Calculated properties

[DFT (PBE)] monoclinic AlBe₄PS₄ [P2₁]: mass per unit volume = 2.34 g/cm³, energy above the lowest-energy combination of other phases = 57 meV per atom, crystal binding energy relative to isolated atoms = 4.33 eV per atom
[r²SCAN+rVV10] monoclinic Mn₃Cu₂O₈ [C2/m]: atomic volume = 9.9 A^3/atom [measured: volume 10.04 Å³/atom (diffraction)]
[r2SCAN meta-GGA] NiV2O6 [P-3]: atomic volume = 9.9 A^3/atom [measured: NiV2O6 (P-1): volume 10.88 Å³/atom (diffraction)]
[HSE06 hybrid DFT] Tl2SiF6 [Fm-3m]: calculated E_gap = 6.05 eV
[r2SCAN meta-GGA] Be2AlB2 [P63/mmc]: net magnetization = 0.00 μB per atom
[r2SCAN meta-GGA] Eu2PtSbCl [R3m]: atomic volume = 27.3 A^3/atom
[HSEsol] cubic RhAuRb₂Cl₆ [Fm3̄m]: calculated E_gap = 1.06 eV
[r2SCAN meta-GGA] monoclinic Tl₂CO₃ [Cm]: net magnetization = 0.00 μB per atom
[r2SCAN meta-GGA] tetragonal Ga₄Au₄Ba [P4/nbm]: mass per unit volume = 10.28 g/cm³, crystal binding energy relative to isolated atoms = 3.48 eV per atom, density of states at the Fermi energy = 0.17 per eV per atom
[DFT (PBE)] tetragonal Ir₂BaGe₂ [I4/mmm]: calculated E_gap = 0.00 eV
[r²SCAN+rVV10 fit to orders, Monte Carlo] rhombohedral CrI₃ [R3̄]: Curie temperature TC by total-energy mapping = 80 K [measured: CrI3 (phase not stated): Curie temperature 45 K (two-dimensional crystal)]
[DFT (PBEsol)] ThNbAsH [P4/nmm]: mass per unit volume = 9.72 g/cm³, density of states at the Fermi energy = 0.67 per eV per atom
[r²SCAN+U] tetragonal Fe₂BiRbO₅ [P4/mmm]: E_form = -1.60 eV per atom
[DFT (PBE)] tetragonal Ir₅Mn₃Nb₂ [P4/m]: mass per unit volume = 14.88 g/cm³, crystal binding energy relative to isolated atoms = 6.64 eV per atom, density of states at the Fermi energy = 0.50 per eV per atom
[r2SCAN meta-GGA] GdVRu4Si3 [P4/nmm]: E_form = -0.84 eV per atom
[HSE06 hybrid DFT] BiHgO2I [Pnma]: calculated E_gap = 2.36 eV
[DFT (PBE)] monoclinic NaFeSe₂O₈ [C2/m]: E_form = -0.93 eV per atom
[r²SCAN+rVV10] trigonal ThSr₂As₂Te [P3̄m1]: mass per unit volume = 6.01 g/cm³, energy above the lowest-energy combination of other phases = 25 meV per atom, crystal binding energy relative to isolated atoms = 4.87 eV per atom
[DFT (PBE)] rhombohedral Y₂H₃ [R3̄m]: calculated E_gap = 0.00 eV
[r²SCAN+rVV10] triclinic Co₃CrO₈H₄ [P1̄]: E_form = -1.39 eV per atom
[r2SCAN meta-GGA] tetragonal Zn₂Ir₂Ca₂B [I4/mmm]: mass per unit volume = 7.66 g/cm³, crystal binding energy relative to isolated atoms = 4.41 eV per atom, density of states at the Fermi energy = 0.33 per eV per atom
[r2SCAN meta-GGA] tetragonal LiGe [P4₂/mmc]: mass per unit volume = 4.24 g/cm³, energy above the lowest-energy combination of other phases = 64 meV per atom, crystal binding energy relative to isolated atoms = 2.97 eV per atom, density of states at the Fermi energy = 0.29 per eV per atom [measured: LiGe (I41/a): density 3.75 g/cm³]
[r2SCAN meta-GGA] rhombohedral NdTlS₂ [R3̄m]: elastic shear modulus = 26 GPa, modulus of elasticity = 65 GPa
[r2SCAN meta-GGA] monoclinic HgAg₂S₂ [P2₁/c]: mass per unit volume = 6.67 g/cm³, energy above the lowest-energy combination of other phases = 30 meV per atom, crystal binding energy relative to isolated atoms = 2.56 eV per atom [measured: density 7.846 g/cm³ (imiterite, calculated from cell, X-ray)]
[PBEsol+DMFT at 600 K, paramagnetic] 2H-BaMnO3 [P63/mmc], double counting: following, kelvin: 600: DMFT band gap in the paramagnetic phase = 1.3 eV, largest long-lived local moment along one axis in paramagnetic DMFT = 2.9 μB, largest equal-time local moment along one axis in DMFT = 3.08 μB
[r2SCAN meta-GGA] rhombohedral CaN [R3̄m] (remark: the magnetic order is undecided): net magnetization = 0.00 μB per atom
[r2SCAN meta-GGA] LiMgH2(BH4) [C2]: E_form = -0.28 eV per atom
[HSE06+D3] trigonal GeS₂Br₆F₆ [P3̄]: net magnetization = 0.00 μB per atom
[DFT (PBE)] orthorhombic GaInS₃ [Cmc2₁]: mass per unit volume = 3.67 g/cm³, energy above the lowest-energy combination of other phases = 9 meV per atom, crystal binding energy relative to isolated atoms = 3.45 eV per atom
[r2SCAN meta-GGA] tetragonal CoCs₃O₄ [I4̄2m]: atomic volume = 23.3 A^3/atom
[r²SCANh] tetragonal TlLiS₂ [I4̄2d]: calculated E_gap = 2.18 eV
[HSE06 hybrid DFT] rhombohedral MgSrLi₅N₃ [R3m]: calculated E_gap = 2.94 eV